SbSI (space group Pnma) was studied in DFT-HSE06, where its calculated energy gap equals 2.33 eV. As measured, it has a band gap of 1.89 eV (paraelectric orthorhombic Pnma, single crystal, 300 K, optical absorption spectroscopy).

IrW$_2$B$_6$ (space group Cmcm) was studied in DFT-PBE, where its calculated energy gap equals 0.00 eV.

Within r2SCAN+U, Th2S3-type Ti2O3 (space group Pnma) is found to have a calculated energy gap of 0.31 eV. Experiment gives Ti2O3 (R-3c) a band gap of 0.1 eV.

PrK$_3$S$_3$ (space group R$\bar{3}$c) was studied in DFT-r2SCAN (remark: 4f levels left out), where its calculated energy gap equals 2.58 eV.

Au$_2$Rb$_3$Br (space group I4/mmm) was studied in r2SCAN+rVV10, where its calculated energy gap equals 2.87 eV.

Within DFT-HSE06, AuLiSe (space group Cmme) is found to have a calculated energy gap of 2.43 eV.

Within DFT-HSE06, SiB$_2$O$_5$ (space group P$\bar{6}$) is found to have a calculated energy gap of 7.57 eV.

Within DD-r2SCANH with spin-orbit coupling, BiBO$_3$ (space group Pna2$_1$) is found to have a calculated energy gap of 5.22 eV.

MgK$_4$Te$_3$O$_{12}$ (space group P1) was studied in DFT-HSE06, where its calculated energy gap equals 3.03 eV.

AlSrSiH (space group P3m1) was studied in evGW0, where its calculated energy gap equals 1.25 eV. Measurements on it find a band gap of 0.63 eV (powder, optical absorption).

LaHS (space group P63/mmc) was studied in r2SCAN+rVV10, where its calculated energy gap equals 2.63 eV.

GaVIr$_2$ (space group Fm$\bar{3}$m) was studied in DFT-r2SCAN, where its calculated energy gap equals 0.00 eV.

elpasolite Cs2NaBiF6 (space group Fm-3m) was studied in DD-r2SCANH with spin-orbit coupling, where its calculated energy gap equals 7.60 eV.

Within DFT-HSE06, ZnTmCsSe$_3$ (space group Cmcm) (remark: 4f levels left out) is found to have a calculated energy gap of 3.09 eV.

Within DFT-r2SCAN, CeCs$_3$F$_6$ (space group Fm$\bar{3}$m) is found to have a calculated energy gap of 0.96 eV.

Within DFT-HSE06, ThCs$_2$TeO$_6$ (space group P$\bar{3}$m1) is found to have a calculated energy gap of 3.73 eV.

Within DFT-r2SCAN, TlF-II is found to have a calculated energy gap of 3.37 eV.

Within DFT-HSE06, Ba3WO6 (space group Fm-3m) is found to have a calculated energy gap of 4.11 eV.

trigonal CaSiF6 (calcium hexafluorosilicate) (space group P312, No. 149) was studied in DFT-HSE06, where its calculated energy gap equals 10.22 eV.

Within DFT-r2SCAN, Li$_6$BN$_3$ (space group Cm) is found to have a calculated energy gap of 3.30 eV.

CdNi4Mn7F24 (space group P312) was studied in DFT-HSE06, where its calculated energy gap equals 4.22 eV.

CeOs4P12 (space group Im-3) was studied in DFT-HSE06, where its calculated energy gap equals 0.72 eV. As measured, it has an optical gap of 0.3 eV (filled skutterudite, optical).

SnK$_2$Cl$_6$ (space group P2$_1$/c) was studied in DFT-HSE06, where its calculated energy gap equals 4.13 eV.

SnZrBa$_2$O$_6$ (space group P$\bar{3}$m1) was studied in HSEsol, where its calculated energy gap equals 5.83 eV. As measured, BaZr0.5Sn0.5O3 (alloy, Pm-3m) has a band gap of 4.2 eV (UV-vis diffuse reflectance at room temperature).

Within DD-RSH-CAM with spin-orbit coupling, Ag$_2$RbCsH$_4$ (space group I$\bar{4}$) is found to have a calculated energy gap of 4.14 eV.

Mo2MnSi2 (space group P4/mbm) was studied in DFT-r2SCAN, where its calculated energy gap equals 0.00 eV.

FrCs3Cl4 (space group Pm-3m) was studied in DFT-HSE06, where its calculated energy gap equals 5.94 eV.

Within DFT-PBEsol, Bi$_2$CdMg$_2$ (space group P3m1) is found to have a calculated energy gap of 0.00 eV.

Bi$_2$SmO$_4$I (space group P4/mmm) was studied in DFT-HSE06 (remark: 4f levels left out), where its calculated energy gap equals 2.17 eV.

SnI$_3$ (space group R$\bar{3}$) was studied in DFT-HSE06, where its calculated energy gap equals 0.77 eV.

Within DFT-r2SCAN, Ag$_3$Cu$_2$Os$_2$Y$_{12}$ (space group Immm) is found to have a calculated energy gap of 0.00 eV.

NbSe$_2$I$_2$ (space group C2/m) was studied in DFT-HSE06, where its calculated energy gap equals 1.82 eV.